According to HSE, Ag2MoO4 (Fd-3m) has a calculated VBM–CBM gap of 3.6 eV. Experimentally, Ag2MoO4 (Fd-3m) has an optical gap of 3.38 eV (the highest of five samples, the lowest being 3.30 eV, at an unstated temperature, by diffuse reflectance, on a powder).

At the GW (G₀W₀@r2SCAN) level, Ba3O6Sb2 (P-1) (start: r²SCAN) shows a calculated VBM–CBM gap of 4.8 eV.

At the HSE level, I2Mo (Cmce) shows a calculated VBM–CBM gap of 2.5 eV.

At the HSE level, Al11O15N (P1) shows a calculated VBM–CBM gap of 6.0 eV.

At the r²SCAN level, Fe2Mn (Cmcm) shows a calculated VBM–CBM gap of 0.0 eV.

According to r²SCAN, Sc3Si (Pm-3m) has a calculated VBM–CBM gap of 0.0 eV.

According to GW (G₀W₀@r2SCAN), orthorhombic As2Si (start: r²SCAN) has a calculated VBM–CBM gap of 1.7 eV.

According to DD-RSH-CAM with spin-orbit coupling, GaSeSi (R-3m) has a calculated VBM–CBM gap of 1.9 eV.

At the HSE level, BaCuErS3 (Cmcm) (remark: 4f levels left out) shows a calculated VBM–CBM gap of 2.0 eV.

According to HSE, Tl6SnBr8 (R-3) has a calculated VBM–CBM gap of 3.2 eV.

At the r²SCAN level, O16ReSi7 (P1) shows a calculated VBM–CBM gap of 1.0 eV.

At the r²SCAN level, GaO2Sn (R-3m) shows a calculated VBM–CBM gap of 0.0 eV.